First-principles data

formula	space group	theory	volume per atom [Å³/atom]	measured
cubic intermetallic LiYPdSn	F-43m, #216	r2SCAN+rVV10	18.7	-
skutterudite IrSb3	-	DFT-r2SCAN	25.4	volume 24.76 Å³/atom (diffraction)
monoclinic AgCrGeS4	Pm, #6	DFT-r2SCAN	20.4	-
InLiO6Si2 clinopyroxene	-	r2SCAN+rVV10	11.2	volume 11.19 Å³/atom (diffraction)